Q: What does r²SCAN give for TiHf$_3$N$_4$ (R-3m)?
A: The formation energy is -1.88 eV/atom.

Task: estimate the r²SCAN result for a random solid solution of Li$_{0.75}$Ag$_{0.25}$TaO$_3$ (R3c).
Answer: formation energy -2.75 eV/atom

Q: What does r²SCAN give for a random alloy of Y1.25Ca0.75Ru2O7 (Fd-3m)?
A: The formation energy is -2.30 eV/atom.

Task: estimate the r²SCAN result for RhLaC$_2$ (P4$_1$).
Answer: formation energy -0.45 eV/atom

Q: What does r2SCAN+rVV10 give for a random solid solution of Bi$_3$SbTe$_3$ (R-3m)?
A: The formation energy is -0.17 eV/atom.

Task: estimate the r²SCAN result for SnCa$_6$O$_8$ (Fm-3m).
Answer: formation energy -2.98 eV/atom

Task: estimate the r2SCAN+rVV10 result for BaLaIr (R-3m).
Answer: formation energy -0.40 eV/atom

As measured, NiSi (Pnma) has a formation enthalpy of -86.3 kJ/mol.
Q: What does r²SCAN give for MnP-type NiSi (Pnma)?
A: The formation energy is -0.47 eV/atom.